| formula | space group | case | experimental value | method | cell volume per atom [Å3/atom] |
|---|---|---|---|---|---|
| HgZnSeTe | R3m, no. 160 | -3% isotropic strain within the (10-10) plane | - | PET-MAD-S 1.6 (machine-learned potential) | 28.0 |
| Al4P2AsSb | Pmm2, no. 25 | at 2 GPa | - | LDA+SOC | 22.1 |
| MoGeSi | I4mm, no. 107 | - | - | PET-MAD-S 1.6 (machine-learned potential) | 14.1 |
| diplatinum silicide (Pt2Si) | Pnnm, no. 58 | - | Pt2Si (I4/mmm): volume = 15.49 Å³/atom (diffraction) | PBEsol | 14.9 |
| ordered Sn0.1Si0.9 | I-4, no. 82 | - | - | GFN1-xTB (tight binding) | 22.7 |
| Zr10Al7 | P-31m | - | - | PET-OMat-S (machine-learned potential) | 20.6 |
| ZrNi | Pnma, no. 62 | - | ZrNi (Cmcm): volume = 16.65 Å³/atom (diffraction) | PET-OMAD-S (machine-learned potential) | 16.1 |
| CoNi2 | P-3m1, no. 164 | - | - | r2SCAN | 10.6 |
| Nb3AlC2 | P6_3/mmc, no. 194 | - | - | PBE | 13.6 |
| Ag2CaO2 | C2/c, no. 15 | - | - | MACE-MPA-0 (machine-learned potential) | 18.9 |
| L10 NiFe | - | uniaxial [001] strain of -0.75% | unstrained NiFe (P4/mmm): volume = 11.49 Å³/atom (diffraction) | EAM (force field) | 10.3 |
| Pb6CdZnSe8 | P2/m, no. 10 | - | - | GFN1-xTB (tight binding) | 25.4 |